Benchmark for Mn (I-43m)

Bulk modulus
- calculated, r2SCAN meta-GGA: 65 GPa
- measured: 119 GPa (298 K)
- measured: 131 GPa (powder, X-ray diffraction in a diamond anvil cell to 42 GPa)
- measured: 120 GPa (α)
- measured: 118 GPa (293 K)

Thermal expansion at 300 K
- calculated, r2SCAN meta-GGA: 17.9 10⁻⁶/K
- measured: 22 10⁻⁶/K (complex bcc, 293 K)
- measured: 21.6 10⁻⁶/K (273 K, slope at 0 C from quadratic length fit)
- measured: 22.8 10⁻⁶/K (complex cubic, 293 to 373 K)

Band gap
- calculated, r2SCAN meta-GGA: 0.00 eV
- calculated, DFT-LDA: 0.00 eV
- measured: 0 eV (α, a metal, no gap)